DFT results

Task: estimate the DFT-PBEsol result for paraelectric lithium niobate (under an applied pressure of 4 GPa).
Answer: cell length a 5.141 Å, unit-cell parameter c 13.53 Å, D_calc 4.757 g/cc, average nearest-neighbor distance ⟨d_NN⟩ 1.940 Å, shortest Nb nearest-neighbour distance 1.970 Å and longest Nb–X distance (X = first-shell neighbor) 1.970 Å
Experimentally, LiNbO3 (R-3c) at ambient pressure has a = 5.138, c = 13.499 Å (diffraction). Experimentally, LiNbO3 (R3c) at ambient pressure has a density of 4.65 g/cm³ (congruent composition).

Task: estimate the DFT-PBEsol result for BaPbSn2S4 (C2/m) (+1% biaxial strain in the (010) plane).
Answer: cell length a 14.02 Å, length of lattice vector b 4.176 Å, unit-cell parameter c 7.475 Å, D_calc 5.485 g/cc, average nearest-neighbor distance ⟨d_NN⟩ 2.850 Å and shortest Pb nearest-neighbour distance 2.959 Å

Q: What does DFT-PBE give for InAlO3 (R3c) (ε_biax = -1% in the (0001) plane)?
A: The cell length a is 5.147 Å, the unit-cell parameter c is 13.61 Å, the D_calc is 6.057 g/cc, the average nearest-neighbor distance ⟨d_NN⟩ is 1.940 Å, the shortest In nearest-neighbour distance is 2.116 Å and the longest In–X distance (X = first-shell neighbor) is 2.292 Å.

Task: estimate the DFT-PBEsol result for WP (P-6m2) (-1.5% biaxial strain in the (0001) plane).
Answer: cell length a 3.164 Å, unit-cell parameter c 3.228 Å, D_calc 12.74 g/cc, average nearest-neighbor distance ⟨d_NN⟩ 2.438 Å, shortest P nearest-neighbour distance 2.438 Å and longest P–X distance (X = first-shell neighbor) 2.438 Å
Experiment gives unstrained WP (Pnma) a density of 12.4 g/cm³.

Task: estimate the DFT-PBE result for Sc6AlInN8 (P2/m) (uniaxial strain ε = -0.5% along [010]).
Answer: cell length a 5.535 Å, length of lattice vector b 3.174 Å, unit-cell parameter c 10.48 Å, D_calc 4.798 g/cc, average nearest-neighbor distance ⟨d_NN⟩ 2.216 Å and shortest In nearest-neighbour distance 2.279 Å

Task: estimate the DFT-PBEsol result for YSc3AlInN6 (Pmm2) (uniaxial strain ε = -1.6% along [100]).
Answer: cell length a 3.143 Å, length of lattice vector b 4.597 Å, unit-cell parameter c 9.548 Å, D_calc 5.412 g/cc, average nearest-neighbor distance ⟨d_NN⟩ 2.204 Å and shortest N nearest-neighbour distance 2.128 Å

Q: What does rev-vdW-DF2 give for Si3C2Sn (P3m1) (under an applied pressure of 2 GPa)?
A: The cell length a is 3.064 Å, the unit-cell parameter c is 10.87 Å, the D_calc is 4.264 g/cc, the average nearest-neighbor distance ⟨d_NN⟩ is 2.020 Å, the shortest C nearest-neighbour distance is 1.877 Å and the longest C–X distance (X = first-shell neighbor) is 1.897 Å.

Q: What does DFT-PBEsol give for Ti6AlSiC4 (P-6m2) (+2% biaxial strain in the (0001) plane)?
A: The cell length a is 3.108 Å, the unit-cell parameter c is 17.83 Å, the D_calc is 4.345 g/cc, the average nearest-neighbor distance ⟨d_NN⟩ is 2.219 Å, the shortest Si nearest-neighbour distance is 2.692 Å and the longest Si–X distance (X = first-shell neighbor) is 2.692 Å.
In the lab, unstrained Ti3Si0.5Al0.5C2 (alloy, P63/mmc) shows a density of 4.35 g/cm³ (polycrystal, 298 K).

Task: estimate the DFT-PBEsol result for Cd2SSe (P3m1).
Answer: cell length a 4.215 Å, unit-cell parameter c 6.883 Å, D_calc 5.265 g/cc, average nearest-neighbor distance ⟨d_NN⟩ 2.555 Å, shortest Cd nearest-neighbour distance 2.527 Å and longest Cd–X distance (X = first-shell neighbor) 2.642 Å

Task: estimate the DFT-PBEsol result for BaSrZrSnO6 (P4/mmm).
Answer: cell length a 4.134 Å, unit-cell parameter c 16.45 Å, D_calc 6.272 g/cc and average nearest-neighbor distance ⟨d_NN⟩ 2.222 Å

Task: estimate the PBE+U result for Ag2MnCr3O8 (R3m).
Answer: cell length a 6.126 Å and unit-cell parameter c 15.58 Å

Q: What does DFT-PBEsol give for CsW3O9 (P6/mmm) (+1% uniaxial strain along [0001])?
A: The cell length a is 7.418 Å, the unit-cell parameter c is 3.865 Å, the D_calc is 7.470 g/cc, the average nearest-neighbor distance ⟨d_NN⟩ is 2.030 Å, the shortest Cs nearest-neighbour distance is 3.339 Å and the longest Cs–X distance (X = first-shell neighbor) is 4.182 Å.

Task: estimate the DFT-PBE result for Mg2AuIn (Pmm2) (ε_biax = -1% in the (010) plane).
Answer: cell length a 3.427 Å, length of lattice vector b 4.545 Å, unit-cell parameter c 5.358 Å, D_calc 7.172 g/cc, average nearest-neighbor distance ⟨d_NN⟩ 2.922 Å and shortest In nearest-neighbour distance 2.983 Å

Q: What does DFT-PBEsol give for PtNi4CuAl6 (Pm)?
A: The cell length a is 6.518 Å, the length of lattice vector b is 2.921 Å, the unit-cell parameter c is 8.230 Å, the D_calc is 7.337 g/cc, the average nearest-neighbor distance ⟨d_NN⟩ is 2.488 Å and the conventional unit cell angle β is 108.8 °.

Q: What does DFT (r2SCAN) give for Cd3Al2Ge3C2 (P-6m2) (under an applied pressure of 3 GPa)?
A: The cell length a is 3.756 Å, the unit-cell parameter c is 14.96 Å, the D_calc is 5.749 g/cc and the average nearest-neighbor distance ⟨d_NN⟩ is 2.228 Å.

Task: estimate the DFT-PBEsol result for HoOs2Sn2 (I4/mmm).
Answer: cell length a 4.400 Å, unit-cell parameter c 10.89 Å, D_calc 12.33 g/cc and average nearest-neighbor distance ⟨d_NN⟩ 2.746 Å